First-principles data

hexagonal MgNiP (No. 194) by SCAN => DOS near EF (about ±0.2 eV) 0.505 states/eV per atom
hexagonal PtCd₅ (No. 187) by SCAN => DOS near EF (about ±0.2 eV) 0.327 states/eV per atom
SrGa2 (P6/mmm) by vdW-DF2 => DOS near EF (about ±0.2 eV) 0.504 states/eV per atom, Fermi-surface average of vF 4.507 10⁵ m/s
FeZn2 (Cmcm) by DFT (r2SCAN) => DOS near EF (about ±0.2 eV) 0.317 states/eV per atom, spin polarization near the Fermi level -16.23 %, maximum atom-resolved spin moment 2.729 Bohr magnetons
rhombohedral LaCuAs₂ (No. 166) by hybrid DFT (HSE06) => DOS near EF (about ±0.2 eV) 0.386 states/eV per atom
tetragonal CoAuSn₄ (No. 123) by TPSS => DOS near EF (about ±0.2 eV) 0.482 states/eV per atom
tetragonal Ti₂NbZn (No. 139) by r2SCAN+SOC => DOS near EF (about ±0.2 eV) 0.999 states/eV per atom, Fermi-surface average of vF 2.840 10⁵ m/s
tetragonal HfAgZnIn (No. 99) by DFT (r2SCAN) => DOS near EF (about ±0.2 eV) 0.415 states/eV per atom, Fermi-surface average of vF 5.947 10⁵ m/s
orthorhombic MnPt₂ (No. 71) by HLE17 (remark: not the ground state) => DOS near EF (about ±0.2 eV) 0.486 states/eV per atom, Fermi-surface average of vF 5.498 10⁵ m/s, spin polarization near the Fermi level -20.31 %, maximum atom-resolved spin moment 4.276 Bohr magnetons
trigonal Pt₂CuB (No. 164), using the Pt₂AgB cell parameters by DFT (PBEsol) => DOS near EF (about ±0.2 eV) 0.274 states/eV per atom, Fermi-surface average of vF 6.345 10⁵ m/s, unscreened plasma energy averaged over polarisation directions 4.992 eV, Drude plasma frequency for light polarized in the basal plane 4.594 eV, c-axis unscreened plasma energy 5.706 eV, orientation-averaged ρλ product 14.26 10⁻¹⁶ Ω m²
hexagonal MgRhSi (No. 189), using the MgRhGa cell parameters by DFT (PBEsol) => DOS near EF (about ±0.2 eV) 0.385 states/eV per atom
SrMgZn2 (Amm2) by r2SCAN+SOC => DOS near EF (about ±0.2 eV) 0.506 states/eV per atom, Fermi-surface average of vF 6.120 10⁵ m/s
trigonal Hf₂NbSe₂Te₄ (No. 156), +1% [112̄0] uniaxial strain by rVV10 => DOS near EF (about ±0.2 eV) 0.430 states/eV per atom, elastic strain energy 0.647 meV atom⁻¹, uniaxial tensile stress (negative in compression) 0.706 GPa
tetragonal Sr₂P (No. 141) by GAM => DOS near EF (about ±0.2 eV) 0.902 states/eV per atom
ZrAu4Zn3 (P4/mmm) by AM05 => DOS near EF (about ±0.2 eV) 0.444 states/eV per atom
tetragonal Sc₂HfZnN (No. 123), using the Sc₂TiZnN cell parameters by PBEsol+SOC => DOS near EF (about ±0.2 eV) 0.382 states/eV per atom
monoclinic Ta₂WNbC₂ (No. 6) by HISS => DOS near EF (about ±0.2 eV) 0.297 states/eV per atom
Sc3NiCu2 (Cmmm), +1.5% biaxial strain in the (001) plane by DFT (r2SCAN) => DOS near EF (about ±0.2 eV) 0.651 states/eV per atom, elastic strain energy 3.362 meV atom⁻¹, average in-plane stress (tensile positive) 2.166 GPa
BiTe2 (P-1) by PBEsol+D3(BJ) => DOS near EF (about ±0.2 eV) 0.420 states/eV per atom
In3Ga2Bi2 (C2/m) by OFR2 (remark: doubtful: it relaxed to a cell whose proportions differ from the given one's by over 8%) => DOS near EF (about ±0.2 eV) 0.432 states/eV per atom
tetragonal PtPdPb₄ (No. 123) by AM05 => DOS near EF (about ±0.2 eV) 0.501 states/eV per atom
cubic ZrCu₂Zn (No. 225) by r2SCAN+SOC => DOS near EF (about ±0.2 eV) 0.324 states/eV per atom, Fermi-surface average of vF 5.879 10⁵ m/s
tetragonal KMnTe₂ (No. 119) by DFT (PBEsol) => DOS near EF (about ±0.2 eV) 0.406 states/eV per atom, Fermi-surface average of vF 3.984 10⁵ m/s, spin polarization near the Fermi level 99.85 %, maximum atom-resolved spin moment 3.809 Bohr magnetons
NiCoS2 (R-3m) by AM05 => DOS near EF (about ±0.2 eV) 0.820 states/eV per atom, Fermi-surface average of vF 2.124 10⁵ m/s, spin polarization near the Fermi level -39.23 %, maximum atom-resolved spin moment 0.543 Bohr magnetons
Fe3Si (Fm-3m) by r2SCAN+rVV10 => DOS near EF (about ±0.2 eV) 0.707 states/eV per atom, Fermi-surface average of vF 4.143 10⁵ m/s, spin polarization near the Fermi level -41.06 %, maximum atom-resolved spin moment 2.651 Bohr magnetons [lab value: ordered moment = 1.35 μB (DO3 ordered, for Fe, polarized neutron diffraction)]
Mg5Li (P-62m) by DFT (LDA) => DOS near EF (about ±0.2 eV) 0.335 states/eV per atom
WZnAl2 (I-4m2), -2% biaxial strain in the (001) plane by r2SCAN+rVV10 => DOS near EF (about ±0.2 eV) 0.122 states/eV per atom, elastic strain energy 14.70 meV atom⁻¹, average in-plane stress (tensile positive) -8.524 GPa
tetragonal Ba₂MoZnN (No. 123) by HISS => DOS near EF (about ±0.2 eV) 0.440 states/eV per atom, spin polarization near the Fermi level 4.73 %
orthorhombic Ti₄ZnCoN₂ (No. 38), -2.4% (010) biaxial strain by hybrid DFT (HSE06) => DOS near EF (about ±0.2 eV) 0.400 states/eV per atom, elastic strain energy 20.09 meV atom⁻¹, average in-plane stress (tensile positive) -11.86 GPa
ScPb (Cmcm) by HISS => DOS near EF (about ±0.2 eV) 0.398 states/eV per atom, Fermi-surface average of vF 5.931 10⁵ m/s
rhombohedral Ge₃C (No. 166), using the Si₃C cell parameters by rVV10 => DOS near EF (about ±0.2 eV) 0.208 states/eV per atom
Hf2N (Pnnm) by DFT (r2SCAN) => DOS near EF (about ±0.2 eV) 0.389 states/eV per atom, unscreened plasma energy averaged over polarisation directions 4.028 eV, orientation-averaged ρλ product 15.62 10⁻¹⁶ Ω m², energy per atom referenced to the P3̄m1 structure 8.00 meV atom⁻¹